compound; symmetry; case; functional; remark; result; experiment
Ti2NbMoN2; Imm2; -; HISS; -; volume 12.3 Å³/atom; -
InRhPdZn; F-43m; -; PBEsol; -; lowest optical phonon at the zone centre (negative if imaginary) 139.0 cm⁻¹; -
W2Ti2CuAl3; P4mm; -; LDA; -; density of states within about 0.2 eV of the Fermi level 0.875 states/eV per atom; -
GaVO4; Cmcm; -; PET-MAD-S 1.6 (machine-learned potential); -; volume 11.5 Å³/atom; -
Zr4PdAg; Cmmm; -; PBEsol; -; volume 20.0 Å³/atom; -
Hf2CAs; R3m; -; PBEsol; -; "elastic constant C13 144.7 GPa; elastic constant C33 290.8 GPa; elastic constant C44 139.3 GPa; Drude plasma energy (mean over directions) 4.489 eV; Drude plasma energy (in the basal plane) 4.709 eV; Drude plasma energy (along c) 4.014 eV"; -
Mg2SO; Cmmm; +1.8% shear strain between [010] and [100]; PBEsol; without LO-TO splitting; top optical phonon 535 cm-1; -
GaAl2As2Sb; Imm2; -; r2SCAN+D4; -; computed smallest direct gap 1.380 eV; -
KZnHgGaSe4; I-4; -; r2SCAN; -; highest zone-centre vibration of the computed cell 228.8 cm⁻¹; -
La6MnZnN2; I4/mmm; -; HSE03; doubtful; elastic Debye temperature 234.3 K; -
MgZnTe2; I-42d; -1% biaxial strain in the (110) plane; HSEsol+SOC; -; volume 30.1 Å³/atom; -
Ga4GeAs2Se; I-42m; on the lattice of Ga4GeSb2Se; SevenNet-0 (machine-learned potential); -; lowest optical phonon at the zone centre (negative if imaginary) 78.96 cm⁻¹; -
TaV2Ga; P4/mmm; -; r2SCAN; -; volume 14.8 Å³/atom; -
LaAuZn2Sn; I4mm; -; HSE06; -; lowest optical phonon at the zone centre (negative if imaginary) 41.32 cm⁻¹; -
Cd3Zn2S3Se2; R3m; -; PBEsol; doubtful; "mean electronic relative permittivity 6.863; long-wavelength refractive index (mean over directions) 2.620"; -
SnGeO4; I-4m2; -1.6% biaxial strain in the (001) plane; PBEsol; -; computed smallest direct gap 1.855 eV; -
SnGe3O6; R3; -; HSE06+BSE; -; "energy of the lowest bright exciton 3.868 eV; refractive index at 589 nm with excitons 2.260"; -
RbZnInBr6; P312; -; PBEsol; -; bulk modulus 15 GPa; -
ScLiSSe; R3m; -; GAM; -; volume 22.1 Å³/atom; -
3R-NbS2; R3m; +1% biaxial strain in the (0001) plane; HSE06+D3(BJ); -; volume 18.4 Å³/atom; -
BaCaN4; C2; -1% biaxial strain in the (001) plane; r2SCAN; -; computed band gap 0.00 eV; -
HfTiGe2O8; Cm; -; HSE06; -; energy of formation -2.49 eV/atom; -
Ga2Al3P4As; Imm2; -; LDA; -; energy of formation -0.49 eV/atom; -
CsYS2; R-3m; -; PBEsol; -; "density 4.247 g/cm³; mean distance to the nearest neighbour 2.917 Å; lattice constant a 4.036 Å; lattice constant c 23.78 Å; mean distance from the Y site to its 6 nearest neighbours 2.748 Å"; -
Ti2VSi2Ge; Cmmm; -; r2SCAN; -; energy of formation -0.42 eV/atom; -
rock-salt ScP; Fm-3m; -; LDA; -; volume 17.7 Å³/atom; volume = 18.74 Å³/atom (diffraction)
MoAs2; Cmc21; -; PBEsol; -; "density of states within about 0.2 eV of the Fermi level 0.199 states/eV per atom; shear modulus (Hill average) 104.9 GPa; Young's modulus (Hill average) 257.8 GPa; energy relative to the C2/m structure 45.57 meV/atom; Poisson's ratio (Hill average) 0.229; longitudinal speed of sound in a polycrystal 6.051 km/s"; -
Ti2CuPd5; I4/mmm; -2.4% biaxial strain in the (001) plane; r2SCAN; without LO-TO splitting; top optical phonon 257 cm-1; -
Au2Al2S2TeSe; P1; -; vdW-DF-cx; doubtful: it includes the strain energy of another functional's geometry; energy of formation -0.52 eV/atom; -
C15 Laves phase TaV2; -; -0.8% biaxial strain in the (111) plane; r2SCAN; without LO-TO splitting; top optical phonon 361 cm-1; -
MgAgAs; P4/nmm; -; PBEsol; -; bulk modulus 77 GPa; -
CsRb2BiF6; R3; -; PBEsol+D3; -; volume 21.5 Å³/atom; -